DFT results

## Sc₆SiS₅ (space group C2/m)
DFT (r2SCAN) results
shear modulus G: 62 GPa
Young's modulus E: 153 GPa

## NaCaCl₃ (space group R3̄)
hybrid DFT (HSE06) results
calculated bandgap energy: 6.9 eV

## Co₂FeGa (space group Fm3̄m)
r2SCAN+DMFT at 600 K with a fixed double counting, paramagnetic results
paramagnetic DMFT band gap: 0.0 eV
largest single-axis instantaneous local moment from dynamical mean-field theory: 2.82 μB
largest long-lived local moment along one axis in paramagnetic DMFT: 2.60 μB
observed: band gap 0 eV (metallic, no gap)

## BeAl₂S₄ (space group I4̄2m)
diffusion Monte Carlo on cohesion (with LDA's fixed nodes, against r2SCAN) results
DMC correction to E_coh: -0.03 eV per atom

## Li₅IrZn₂ (space group Pbam)
DFT (r2SCAN) results
net spin moment: 0.0 μ_B/atom

## Mg₃In₅ (space group I4/mmm)
DFT (r2SCAN) results
crystal density: 5.71 g/cc
energy relative to competing phases: 17 meV atom⁻¹
cohesive energy per atom: 2.24 eV per atom
Fermi-level density of states: 0.36 per eV per atom

## SrAl₄O₇ (space group C2/c), (001) surface
DFT (r2SCAN) results
surface energy σ: 1.5 J m-2

## A15 Nb3Sn (space group Pm-3n)
DFT (r2SCAN) results
crystal density: 8.84 g/cc
energy relative to competing phases: -69 meV atom⁻¹
cohesive energy per atom: 5.87 eV per atom
Fermi-level density of states: 1.38 per eV per atom
observed: density 8.92 g/cm³ (Cr3Si type, from X-ray cell, X-ray density)

## BaFe₂P₂ (space group I4/mmm), NM calculation
DFT (r2SCAN) results
cell volume per atom: 18 Å3/atom
observed: BaFe2P2 (I4/mmm): volume 18.35 Å³/atom (diffraction)

## MgPt (space group P213), (110) surface
DFT (r2SCAN) results
WF: 3.5 eV

## NiO (space group Fm3̄m)
r2SCAN+DMFT at 600 K results
proportion of the DMFT states at the poorer bandgap edge belonging to one kind of magnetic ion: 0.00 %

## Si₂H₂S₃ (space group P4̄2₁c)
r2SCAN+D4 results
cell volume per atom: 19 Å3/atom

## Ca₂CoIrO₆ (space group P2₁/c)
hybrid DFT (HSE06) results
formation energy from the elements: -1.8 eV per atom

## Ca₄N₂S (space group Pnma)
r2SCAN+rVV10 results
net spin moment: 0.0 μ_B/atom

## ZnAs (space group Pbca)
DFT (r2SCAN) results
remark: the crystal is unstable
energy of the decomposition reaction yielding solid As: 0.09 eV per As atom

## MnFeB2 (space group Pmc21), (112) surface
DFT (r2SCAN) results
surface energy σ: 2.4 J m-2

## NbFe₄Au (space group F4̄3m)
DFT (r2SCAN) results
crystal density: 10.51 g/cc
energy relative to competing phases: 35 meV atom⁻¹
cohesive energy per atom: 4.78 eV per atom
Fermi-level density of states: 0.95 per eV per atom

## CrSi (space group P213)
DFT (PBEsol) results
cell volume per atom: 12 Å3/atom
observed: volume 12.33 Å³/atom (diffraction)

## Ag₂SeO₄ (space group Fddd), (001) surface
r2SCAN+rVV10 results
IP: 6.6 eV

## PF₅ (space group P6₃/mmc), (101̄0) surface
r2SCAN+rVV10 results
surface energy σ: 0.1 J m-2

## Fe3Co4 (space group I4/mmm)
DFT (r2SCAN) results
shear modulus G: 122 GPa
Young's modulus E: 306 GPa

## BiSc(BO3)2 (space group R-3)
AFQMC on cohesion (with the RPA's size correction) results
AFQMC atomization energy per atom: 6.18 eV per atom
fraction of the cohesive energy due to electron correlation: 33 %

## Sr₃Sb₂O₆ (space group P1̄)
DFT (r2SCAN) results
net spin moment: 0.0 μ_B/atom

## pilsenite (Bi₄Te₃), (101̄4) surface
r2SCAN+rVV10 results
WF: 4.4 eV